Computed values

LDA gives GeSi2 in I-4m2, tetragonal ((001) biaxial strain, ε = +0.5%) (remark: without LO-TO splitting) a top optical phonon of 478 cm⁻¹.
PET-OMat-S (machine-learned potential) predicts that tetragonal strontium magnesium tungstate ((001) biaxial strain, ε = -1%) (remark: without LO-TO splitting) has a top optical phonon of 818 cm⁻¹. In experiments on unstrained Sr2MgWO6 (I4/m), the highest zone-centre phonon is 857 cm⁻¹ (powder, Raman).